FeTiO3 (space group #1) by HSE -> theoretical energy band gap 2.5 eV
bromargyrite (AgBr) by HSE -> theoretical energy band gap 2.0 eV [measured: band gap 2.6 eV]
LaWN3 (space group #26) by r²SCAN -> theoretical energy band gap 0.7 eV [measured: LaWN3 (R3c): band gap 1.2 eV (powder)]
Rb2YF5 (space group Pnma) by HSE -> theoretical energy band gap 8.9 eV
Rb2NdTbS4 (space group #10) by HSE (remark: 4f levels left out) -> theoretical energy band gap 3.1 eV
Ce2PaUN4 (space group P2/m) by HSE -> theoretical energy band gap 0.0 eV
SrSe2 (space group #140) by HSE -> theoretical energy band gap 1.5 eV
Mg2VNi3Sb3 (space group #9) by HSE -> theoretical energy band gap 0.6 eV